ScAlIn2O6 in R3; SevenNet-l3i5+D3(BJ) (machine-learned potential); average volume per atom: 11.5 Å^3/atom
cubic perovskite CaSnO3 in Pm-3m; rigid-ion Morse (force field); average volume per atom: 12.9 Å^3/atom; vs expt.: volume = 12.28 Å³/atom (diffraction)
MgHf2O5 in Cmcm; SevenNet-l3i5 (machine-learned potential); average volume per atom: 13.5 Å^3/atom
ordered Cd0.25Hg0.25Zn0.5Se0.25S0.75 in Pm; LDA; average volume per atom: 22.2 Å^3/atom
zinc-blende GaAs in F-43m; PBE; average volume per atom: 23.7 Å^3/atom; vs expt.: volume = 22.59 Å³/atom (diffraction)
CaN2 in I4/mmm; PET-OMat-S (machine-learned potential); average volume per atom: 13.0 Å^3/atom
cubic CdS in F-43m; PBEsol; average volume per atom: 24.8 Å^3/atom; vs expt.: volume = 24.81 Å³/atom (diffraction)
alpha-quartz GeO2 in P3221; SevenNet-0 (machine-learned potential); average volume per atom: 14.3 Å^3/atom; vs expt.: volume = 13.54 Å³/atom (298 K, diffraction)
Sr2TiSnO6 in P4/mmm; PBE; average volume per atom: 13.1 Å^3/atom
ordered Sn0.75Ge0.25S1.5Se0.5 in C2/m; PET-OMAD-S (machine-learned potential); average volume per atom: 22.7 Å^3/atom
ordered Sr0.5Ca0.5TiO3 in Fm-3m; PET-OMat-S (machine-learned potential); average volume per atom: 12.0 Å^3/atom
C in P4_32_12; LDA; average volume per atom: 5.5 Å^3/atom; vs expt.: C (Fd-3m): volume = 5.67 Å³/atom (diffraction)
Co2Ni3Cu2 in R3m; PBE; average volume per atom: 11.2 Å^3/atom
NbRuAl2 in I-4m2; PBEsol; average volume per atom: 15.0 Å^3/atom
Fe3Co3NiPd2 in P31m; EAM (force field); average volume per atom: 12.2 Å^3/atom
ordered Sn0.25Ge0.25Si0.5O2 in Pmmm; MACE-MPA-0 (machine-learned potential); average volume per atom: 9.6 Å^3/atom
ZnSiO3 in C2/m; PBE; average volume per atom: 9.8 Å^3/atom; vs expt.: ZnSiO3 (C2/c): volume = 11.05 Å³/atom (diffraction)
Al4BAs5 in R3m; PBE; average volume per atom: 21.9 Å^3/atom
Ga7As4Sb3 in R3; PBE; average volume per atom: 26.3 Å^3/atom
ordered Zn0.125Cd0.875S0.25Se0.25Te0.5 in Pm; PBEsol; average volume per atom: 29.4 Å^3/atom
Co5Pt in P2/m; PET-OMat-S (machine-learned potential); average volume per atom: 11.8 Å^3/atom
CaSn2CuO4 in P4mm; LDA; average volume per atom: 14.2 Å^3/atom
Cs2TiBrI5 in I4mm; PET-MAD-S 1.6+D3(BJ) (machine-learned potential); average volume per atom: 40.1 Å^3/atom
Sb2SeTe2 in R3m; PBE+D3(BJ); average volume per atom: 29.5 Å^3/atom; vs expt.: Sb2SeTe2 (R-3m): volume = 30.32 Å³/atom (302 K, diffraction)
HfGeSi4N8 in Pm; PBEsol; average volume per atom: 11.7 Å^3/atom
Hf2ZrMoC4 in C2/m; PET-OMat-S (machine-learned potential); average volume per atom: 12.0 Å^3/atom
ordered AlP0.8As0.2 in I-4; PET-OMAD-S+D3(BJ) (machine-learned potential); average volume per atom: 20.4 Å^3/atom
rock-salt LiCl in Fm-3m; PBEsol; average volume per atom: 16.2 Å^3/atom; vs expt.: volume = 17.00 Å³/atom (diffraction)
ordered GaP0.5Sb0.5 in C2; r2SCAN; average volume per atom: 24.3 Å^3/atom
ordered In0.4Ga0.6As in Cm; PBEsol; average volume per atom: 24.8 Å^3/atom
Rb4PdPtC4 in C2/m; PET-MAD-S 1.6+D3(BJ) (machine-learned potential); average volume per atom: 25.4 Å^3/atom
ordered Ga0.2Al0.8P in I-4; GFN1-xTB (tight binding); average volume per atom: 21.6 Å^3/atom